Compound & Symmetry & Case & Method & Remark & Result & measured \\
\hline
GaAlN2 & P3m1 & +3% biaxial strain in the (0001) plane & r2SCAN meta-GGA & - & m$_e$* 0.23 m_0 & - \\
Ni$_6$SbTe$_2$ & No. 107 & - & optB88-vdW & - & volume 16 Å³ per atom & - \\
FeCoMn$_4$O$_8$ & No. 216 & - & PBE+U & - & E$_{form}$ -1.8 eV per atom & - \\
ordered CuSe$_{0.5}$Te$_{0.5}$ & No. 187 & - & DFT (PBEsol) & - & electronic density of states near the Fermi level (within about 0.2 eV) 0.541 states/eV per atom; Fermi-surface average of v$_F$ 6.849 10⁵ m/s & - \\
Ce$_3$In & No. 221 & +1.5% biaxial strain in the (110) plane & DFT (PBEsol) & - & volume 26 Å³ per atom & - \\
WVAs$_2$Cl$_2$ & No. 187 & - & PBE+D3(BJ) & - & unit-cell parameter a 2.969 Å; c lattice constant 13.63 Å; crystal density 7.272 g cm⁻³; average nearest-neighbour interatomic distance 2.547 Å; minimum first-shell coordination distance d$_{min}$ of Cl 2.526 Å; longest Cl bond length in the first coordination shell 2.526 Å & - \\
NbP & P63/mmc & - & MACE-MPA-0 (machine-learned potential) & without LO-TO splitting & maximum zone-center phonon frequency (no LO-TO splitting) 357 cm⁻¹ & NbP (non-centrosymmetric body-centred tetragonal (NbAs type), I41md): highest zone-centre phonon = 389.2 cm⁻¹ (single crystal, 300 K, polarized micro-Raman) \\
ordered MoS$_{0.5}$Se$_{0.5}$Te & No. 156 & -0.75% biaxial strain in the (0001) plane & PBE+D3(BJ) & - & unit-cell parameter a 3.317 Å; c lattice constant 13.05 Å; crystal density 7.453 g cm⁻³; average nearest-neighbour interatomic distance 2.577 Å; minimum first-shell coordination distance d$_{min}$ of Se 2.544 Å; longest Se bond length in the first coordination shell 2.544 Å & - \\
ordered Mg$_{0.5}$Cd$_{0.5}$Se & No. 160 & - & PBEsol+D3 & - & B$_0$ 53 GPa & - \\
rock-salt YSb & Fm-3m & - & CHGNet 0.3.0 (machine-learned potential) & - & volume 30 Å³ per atom & volume = 29.28 Å³/atom (diffraction) \\
TaWTe$_4$ & - & 2D form & r2SCAN meta-GGA & doubtful: it includes the strain energy of another functional's geometry & E$_{form}$ -0.2 eV per atom & - \\
ordered W$_{0.5}$Mo$_{0.5}$PBr & No. 187 & at 2 GPa & DFT-LDA & - & electronic density of states near the Fermi level (within about 0.2 eV) 0.911 states/eV per atom & - \\